formula; space group; case; method; remark; result; measured
Ge2CO2; -; sheet; PW91; -; computed energy band gap 1.80 eV; -
FePtNi₂; Pmma; +2.4% uniaxial deformation along [100]; DFT (PBEsol); -; mean atomic volume 12.1 Å3/atom; -
CoPbH3; Cmcm; at 4 GPa; rVV10; -; mean atomic volume 10.8 Å3/atom; -
columbium carbide; P6₃mc; at p = 10 GPa; DFT (r2SCAN); doubtful: it includes the strain energy of another functional's geometry; H − HZB -77.72 meV atom⁻¹; -
Al4Se3S; P3m1; -; PBE+D3(BJ); without LO-TO splitting; highest optical phonon frequency at Γ 470 cm-1; -
LaVGe₄; F222; -; DFT (PBEsol); -; E_f -0.07 eV atom⁻¹; -
CoAl₄; I4/m; under uniaxial strain of +1.6% in the [001] direction, other dimensions fixed; DFT (PBEsol); -; "DOS within ~0.2 eV of EF 0.483 states/eV per atom; E_strained − E_unstrained 2.141 meV atom⁻¹; axial stress under uniaxial loading (tensile positive) 3.063 GPa"; -
NiCuAl2; R3m; -; PET-OMat-S (machine-learned potential); -; "elastic constant C44 47.86 GPa; Poisson's ratio from the Hill-averaged bulk and shear moduli 0.332; longitudinal wave velocity of the polycrystalline aggregate 5.707 km/s; aggregate shear-wave velocity VS 2.859 km/s; Debye temperature derived from elastic moduli 402.3 K"; -
tungsten(IV) telluride; -; sheet, biaxial in-plane strain ε = -1.5%; DFT (r2SCAN); -; workfunction 4.53 eV; -
pyrite-type ruthenia; -; -; DFT (r2SCAN); -; "Poisson's ratio from the Hill-averaged bulk and shear moduli 0.275; longitudinal wave velocity of the polycrystalline aggregate 8.258 km/s; aggregate shear-wave velocity VS 4.601 km/s; Debye temperature derived from elastic moduli 721.8 K"; RuO2 (P42/mnm): Debye temperature = 587 K (single crystal, calorimetric, T^3 term of specific heat)
GaAlAsSb; R3m; at p = 2 GPa; DFT (PBE); without LO-TO splitting; highest optical phonon frequency at Γ 327 cm-1; -
Na₂ZnSiSe₄; P3̄m1; keeping the Ag₂ZnSiSe₄ lattice; DFT (LDA); doubtful; DOS within ~0.2 eV of EF 0.430 states/eV per atom; -
Sr₂TiPbO₆; P4/mmm; -; MACE-MPA-0 (machine-learned potential); -; mean atomic volume 14.0 Å3/atom; -
Cu₂NiSn; F4̄3m; -; DFT (r2SCAN); -; "DOS within ~0.2 eV of EF 0.358 states/eV per atom; average Fermi velocity 9.015 10⁵ m/s"; -
antiperovskite Cr₃PtN; -; under biaxial strain of +1.2% in the (111) plane; DFT (PBEsol); -; mean atomic volume 11.1 Å3/atom; -
FeCoB₂; Pmn2₁; -; DFT (PBE); -; net spin moment 0.28 μB/atom; -